1. W3VS8 [P-6m2]: BEEF-vdW volume 19.4 Å³/atom
2. NiRhPdGa [F-43m], +2% biaxial strain in the (001) plane: DFT (LDA) volume 12.8 Å³/atom
3. PdAgBr6 [C2/m], biaxial ε_∥ = +0.5%, (001) plane: r2SCAN+D3(BJ) volume 28.7 Å³/atom
4. rock-salt GeSe [Fm-3m]: DFT (LDA) volume 21.0 Å³/atom [measured: GeSe (Pnma): volume 22.57 Å³/atom (diffraction)]
5. Sc5Ga3N8 [C222]: PET-OMat-S (machine-learned potential) volume 11.0 Å³/atom
6. Mg2Zn4SeTe5 [P3m1]: PET-OMat-S (machine-learned potential) volume 30.1 Å³/atom
7. NbP2 [C2/m], biaxial ε_∥ = +3%, (001) plane: hybrid DFT (HSE06) volume 16.2 Å³/atom
8. Sc2S2Te [Immm], biaxial ε_∥ = -1.5%, (001) plane: DFT (r2SCAN) volume 24.8 Å³/atom
9. Ni5Ag3 [Cmmm]: SevenNet-0 (machine-learned potential) volume 13.4 Å³/atom
10. UCo2In [Fm-3m]: MACE-MPA-0 (machine-learned potential) volume 17.0 Å³/atom
11. Hg4Se3Te [R3m], biaxial ε_∥ = +2%, (0001) plane: OFR2 volume 31.1 Å³/atom
12. HfMoSi2C4 [P3m1]: DFT (LDA) volume 12.1 Å³/atom
13. BaSrZrTiO6 [P4mm]: AM05 volume 13.4 Å³/atom
14. Ni5InCu4Bi2 [Cm]: DFT (PBEsol) volume 13.7 Å³/atom
15. PdSeBr [C2/m]: rev-vdW-DF2 volume 24.2 Å³/atom
16. Ca2RhZnO6 [C2/m], under 2.5 GPa pressure: DFT (r2SCAN) volume 11.4 Å³/atom
17. MoCl6 [P-31m], under 1 GPa pressure: r2SCAN+D3(BJ) volume 23.3 Å³/atom
18. Ti5Si [P-62m], under 5 GPa pressure: DFT (PBEsol) volume 15.2 Å³/atom
19. Co2Al5 [P63/mmc], biaxial ε_∥ = +0.8%, (11-20) plane: EAM (force field) (remark: doubtful: the cells may differ in a second way, such as a distortion that only some of them made, so their differences needn't come from the stated change) volume 13.4 Å³/atom [measured: unstrained Co2Al5 (P63/mmc): volume 13.67 Å³/atom (diffraction)]
20. Zr2V3Cu [R-3m]: PET-OMat-S (machine-learned potential) volume 16.2 Å³/atom
21. InAl2C [P63/mmc], under 2 GPa pressure: PET-MAD-S 1.6 (machine-learned potential) volume 14.4 Å³/atom
22. Rb2AgTlF6 [C2/m], -1% strain applied along the [100] axis: hybrid DFT (HSE06) volume 18.7 Å³/atom
23. TaAs [I41md]: r2SCAN+D3(BJ)-ATM volume 17.2 Å³/atom
24. KNaMnCl6 [P312]: HISS volume 28.9 Å³/atom
25. Hg3Zn5S5Se3 [P3m1], biaxial ε_∥ = -1%, (0001) plane: SOGGA volume 22.1 Å³/atom
26. CrReO6 [P4/mmm]: CHGNet 0.3.0 (machine-learned potential) volume 13.2 Å³/atom
27. Zr2Sn [P63/mmc]: SevenNet-0 (machine-learned potential) volume 22.5 Å³/atom
28. Fe2MnPd [Fm-3m], under 20 GPa pressure: MS-PBEl volume 11.6 Å³/atom
29. In3Al2N2P3 [R3m], biaxial ε_∥ = -1%, (0001) plane: DFT (PBEsol) volume 18.9 Å³/atom
30. MoCr4Al [F-43m], +0.75% strain applied along the [110] axis: PET-OMAD-S (machine-learned potential) volume 12.5 Å³/atom
31. Al3Ga2N5 [I-4m2]: optPBE-vdW volume 11.1 Å³/atom
32. MgCo2BiO6 [R3], under 8 GPa pressure: DFT (PBEsol) volume 9.6 Å³/atom